Calculated properties

crystal, space group, functional, result, observed
GeNa₂O₃, "Cmc2₁, orthorhombic", Boltzmann equation in the hybrid HSE06, "HSE06 coherence fraction κC/(κP + κC) at 300 K 8.85 %; ratio of κL along the most conductive direction to that along the least conductive at 300 K (Boltzmann transport, HSE06) 1.27; LTC in the most thermally resistive direction at 300 K from the phonon Boltzmann equation at the HSE06 level 4.06 W m⁻¹ K⁻¹; mode-averaged phonon linewidth normalized by frequency at 300 K with the HSE06 hybrid functional 3.0 %; direction-averaged lattice thermal conductivity κ_lat at 300 K from the HSE06 phonon BTE 4.49 W m⁻¹ K⁻¹", -
CrVO4-type O₄PTi, -, Boltzmann equation in the hybrid HSE06, HSE06 coherence fraction κC/(κP + κC) at 300 K 2.01 %; mode-averaged phonon linewidth normalized by frequency at 300 K with the HSE06 hybrid functional 1.2 %, -
CsF₆FeNi, "Imma, orthorhombic", Boltzmann equation in the hybrid HSE06, HSE06 coherence fraction κC/(κP + κC) at 300 K 37.94 %; mode-averaged phonon linewidth normalized by frequency at 300 K with the HSE06 hybrid functional 5.2 %, -
strontianite (CO₃Sr), -, Boltzmann equation in the hybrid HSE06, "HSE06 coherence fraction κC/(κP + κC) at 300 K 11.99 %; ratio of κL along the most conductive direction to that along the least conductive at 300 K (Boltzmann transport, HSE06) 1.02; LTC in the most thermally resistive direction at 300 K from the phonon Boltzmann equation at the HSE06 level 2.50 W m⁻¹ K⁻¹; mode-averaged phonon linewidth normalized by frequency at 300 K with the HSE06 hybrid functional 3.9 %; direction-averaged lattice thermal conductivity κ_lat at 300 K from the HSE06 phonon BTE 2.52 W m⁻¹ K⁻¹", "thermal conductivity = 1.34 W/(m K) (polycrystal, 99% dense, 304 K, steady state)"
BaCuS₃Y, "Cmcm, orthorhombic", Boltzmann equation in the hybrid HSE06, "HSE06 coherence fraction κC/(κP + κC) at 300 K 5.61 %; ratio of κL along the most conductive direction to that along the least conductive at 300 K (Boltzmann transport, HSE06) 2.03; LTC in the most thermally resistive direction at 300 K from the phonon Boltzmann equation at the HSE06 level 1.77 W m⁻¹ K⁻¹; mode-averaged phonon linewidth normalized by frequency at 300 K with the HSE06 hybrid functional 2.3 %; direction-averaged lattice thermal conductivity κ_lat at 300 K from the HSE06 phonon BTE 2.45 W m⁻¹ K⁻¹", -
Ba₃Cu₂O₅, "Immm, orthorhombic", Boltzmann equation in the hybrid HSE06, HSE06 coherence fraction κC/(κP + κC) at 300 K 8.10 %; mode-averaged phonon linewidth normalized by frequency at 300 K with the HSE06 hybrid functional 3.5 %, -